{"formula": "ZrTaSi2", "sg": "Pmmm", "xc": "PW91", "mean density of states in a window of roughly ±0.2 eV centred on EF [states/eV per atom]": 0.528, "⟨vF⟩ [10⁵ m/s]": 5.686}
{"formula": "hexagonal Pd₆Ge₂Si", "sg": "P6̄, no. 174", "case": "(0001) biaxial strain, ε = -3.6%", "xc": "rSCAN", "mean density of states in a window of roughly ±0.2 eV centred on EF [states/eV per atom]": 0.224}
{"formula": "tetragonal AgIn₃", "sg": "I4/mmm, no. 139", "case": "(001) biaxial strain, ε = +2%", "xc": "GGA-PBEsol", "mean density of states in a window of roughly ±0.2 eV centred on EF [states/eV per atom]": 0.414, "⟨vF⟩ [10⁵ m/s]": 12.62, "strain energy per atom [meV per atom]": 4.733, "average in-plane stress (tensile positive) [GPa]": 1.868}
{"formula": "SnWS₂Se₂", "case": "2D sheet", "xc": "GGA-PBE", "remark": "doubtful", "mean density of states in a window of roughly ±0.2 eV centred on EF [states/eV per atom]": 0.325}
{"formula": "monoclinic Hf₃TiN₄", "sg": "C2/m, no. 12", "case": "(010) biaxial strain, ε = -1.5%", "xc": "GGA-PBEsol", "mean density of states in a window of roughly ±0.2 eV centred on EF [states/eV per atom]": 0.361}
{"formula": "WTiO4", "sg": "I-4m2", "case": "at 5 GPa", "xc": "GGA-PBE", "mean density of states in a window of roughly ±0.2 eV centred on EF [states/eV per atom]": 0.280}
{"formula": "VNbSiN", "sg": "R3m", "case": "at 3 GPa", "xc": "rSCAN", "mean density of states in a window of roughly ±0.2 eV centred on EF [states/eV per atom]": 0.911, "⟨vF⟩ [10⁵ m/s]": 3.048}
{"formula": "tetragonal CeRhCd₂In₃", "sg": "P4̄m2, no. 115", "case": "(100) in-plane biaxial strain of +3%, no out-of-plane cell relaxation", "xc": "GGA-PBEsol", "mean density of states in a window of roughly ±0.2 eV centred on EF [states/eV per atom]": 1.399, "DOS spin polarization near EF [%]": 61.11, "max. atomic spin moment ms [μ_B]": 0.597, "strain energy per atom [meV per atom]": 20.53, "average in-plane stress (tensile positive) [GPa]": 4.742}
{"formula": "tetragonal LuTi₂S₄I", "sg": "P4/mmm, no. 123", "xc": "r²SCAN", "mean density of states in a window of roughly ±0.2 eV centred on EF [states/eV per atom]": 0.457}
{"formula": "trigonal BAlSb₂", "sg": "P3m1, no. 156", "xc": "PW91", "mean density of states in a window of roughly ±0.2 eV centred on EF [states/eV per atom]": 0.099}
{"formula": "trigonal TiSnNbS₆", "sg": "P3m1, no. 156", "xc": "PBE+D3(BJ)", "mean density of states in a window of roughly ±0.2 eV centred on EF [states/eV per atom]": 0.298}
{"formula": "L11 CoPt", "sg": "R-3m", "xc": "GGA-PBE", "mean density of states in a window of roughly ±0.2 eV centred on EF [states/eV per atom]": 1.093, "⟨vF⟩ [10⁵ m/s]": 3.831, "DOS spin polarization near EF [%]": -66.26, "max. atomic spin moment ms [μ_B]": 1.929, "expt.": "CoPt (CuAuI type, P4/mmm): ordered moment = 1.6 μB (for Co, atomically ordered)"}
{"formula": "tetragonal Pb₂FeN₂", "sg": "I4/mmm, no. 139", "xc": "r2SCAN+rVV10", "mean density of states in a window of roughly ±0.2 eV centred on EF [states/eV per atom]": 0.344, "max. atomic spin moment ms [μ_B]": 3.301}
{"formula": "tetragonal Fe₃PtPd", "sg": "P4mm, no. 99", "case": "at the lattice parameters of Fe₃PtNi", "xc": "GGA-PBEsol", "mean density of states in a window of roughly ±0.2 eV centred on EF [states/eV per atom]": 0.847, "DOS spin polarization near EF [%]": -13.54, "max. atomic spin moment ms [μ_B]": 2.810}
{"formula": "B1 titanium monocarbide", "case": "at the lattice parameters of TiN", "xc": "GGA-PBE", "mean density of states in a window of roughly ±0.2 eV centred on EF [states/eV per atom]": 0.144, "Hill-averaged shear modulus GH [GPa]": 206.5, "Hill Young's modulus EH [GPa]": 508.9, "elastic stiffness constant C11 [GPa]": 656.5, "elastic stiffness constant C12 [GPa]": 146.9, "elastic stiffness constant C44 [GPa]": 179.4, "expt.": "unstrained TiC (Fm-3m): shear modulus = 184 GPa, Young's modulus = 450 GPa (fibre), C11 = 500 GPa, C12 = 113 GPa; unstrained TiC (NaCl structure, Fm-3m): C44 = 175 GPa"}
{"formula": "cubic double perovskite barium ferromolybdate", "case": "6 GPa", "xc": "GGA-PBEsol", "mean density of states in a window of roughly ±0.2 eV centred on EF [states/eV per atom]": 0.188, "DOS spin polarization near EF [%]": -99.99, "max. atomic spin moment ms [μ_B]": 3.660, "expt.": "Ba2FeMoO6 (Fm-3m): ordered moment = 4.1 μB (for Fe, give or take 0.1, at 10 K, by neutron diffraction, on a powder)"}